First-principles data

Within DFT (PBEsol), Mo1 S9 W2 (Cmmm) (at 2 GPa) is found to have a lattice constant a of 8.950 Å, a lattice constant b of 15.49 Å, a lattice constant c of 4.601 Å, a density of 3.917 g/cm³, a mean distance to the nearest neighbour of 2.305 Å and a shortest distance from W to its first shell of neighbours of 2.300 Å.
Within DFT (PBE), In1 La1 Li2 (Fm3̄m) (remark: doubtful) is found to have a density of states within about 0.2 eV of the Fermi level of 0.289 states/eV per atom and a mean Fermi velocity of 3.712 10⁵ m/s.
Within DFT (PBE), rock-salt rubidium fluoride (Fm3̄m) is found to have a lattice constant a of 5.741 Å, a density of 3.666 g/cm³, a mean distance to the nearest neighbour of 2.871 Å and a shortest distance from Rb to another atom of 2.871 Å. Measurements on it find a = 5.63 Å (NaCl structure, x-ray diffraction) and a density of 3.843 g/cm³ (rock salt, polycrystal).
Cl3 Hg1 K1 (Pm3̄m) (at 2 GPa) was studied in DFT (r2SCAN), where its lattice constant a equals 5.185 Å, its density equals 4.121 g/cm³, its mean distance to the nearest neighbour equals 2.807 Å, its shortest distance from Cl to its first shell of neighbours equals 2.593 Å, its longest distance from Cl to its first shell of neighbours equals 2.593 Å and its change in volume equals -5.031 %.
Al1 As1 Ga1 P1 (P3m1) (-1% biaxial strain in the (0001) plane) was studied in PET-OMat-S (machine-learned potential), where its energy relative to the unstrained cell equals 2.377 meV/atom and its mean in-plane stress, positive in tension equals -1.747 GPa.
Within PBE+D3(BJ), ordered Ga₀.₅In₀.₅Sb (F4̄3m) (remark: doubtful: it includes the strain energy of another functional's geometry) is found to have a formation energy of -0.05 eV per atom.
ordered In₁.₂₅Ga₀.₇₅O₃ (P1) (+1% biaxial strain in the (001) plane) was studied in DFT (PBE), where its volume equals 11.7 Å³ per atom.
MnTe (manganese(II) telluride) (P6₃/mmc) was studied in HSEsol, where its largest spin moment on one atom equals 4.292 μB. When it is measured, the ordered moment is 5 μB (NiAs type, for Mn).
Within SevenNet-l3i5 (machine-learned potential), Al (aluminum) is found to have a shear modulus (Hill average) of 17.53 GPa, a Young's modulus (Hill average) of 48.82 GPa, an elastic constant C11 of 103.6 GPa, an elastic constant C12 of 62.04 GPa, an elastic constant C44 of 15.64 GPa and a Poisson's ratio (Hill average) of 0.393. In the lab, it shows a shear modulus of 26.2 GPa (fcc), a Young's modulus of 71 GPa (face-centered cubic), a C11 of 106.8 GPa (fcc, single crystal), a C12 of 61.3 GPa (cubic, single crystal, 298 K), a C44 of 28.3 GPa (at room temperature, on a single crystal) and a Poisson's ratio of 0.334.
Within DFT (PBE), Fe1 H1 Se2 (Pnnm) (+2% biaxial strain in the (001) plane, other dimensions held) (remark: doubtful) is found to have a density of states within about 0.2 eV of the Fermi level of 0.547 states/eV per atom and a spin polarisation near the Fermi level of -24.12 %.
Ru3Co2Al5 (P2/m) (+1.5% uniaxial strain along [100]) was studied in PW91, where its density of states within about 0.2 eV of the Fermi level equals 0.613 states/eV per atom.
A sheet of CdPSe3 (+4% biaxial strain in its plane) was studied in DFT (PBEsol), where its energy relative to the unstrained cell equals 22.23 meV/atom and its mean in-plane stress, positive in tension equals 2.363 N/m.
ZnGeO2 (P4mm) (at 1 GPa) was studied in rev-vdW-DF2, where its electron effective mass equals 0.89 electron masses.
Nb1 O6 Ru1 Sr2 (I4/m) (+1.5% biaxial strain in the (001) plane) was studied in DFT (PBE), where its density of states within about 0.2 eV of the Fermi level equals 0.358 states/eV per atom, its spin polarisation near the Fermi level equals -59.53 % and its largest spin moment on one atom equals 0.619 μB.
Within DFT (PBE), MoSi2-type AlAu2 (I4/mmm) is found to have a density of states within about 0.2 eV of the Fermi level of 0.239 states/eV per atom and a mean Fermi velocity of 11.63 10⁵ m/s.
Within DFT (r2SCAN), Cu1 In1 O8 W2 (P2) (remark: doubtful) is found to have a hole mass (harmonic mean over directions) of 2.810 m_e.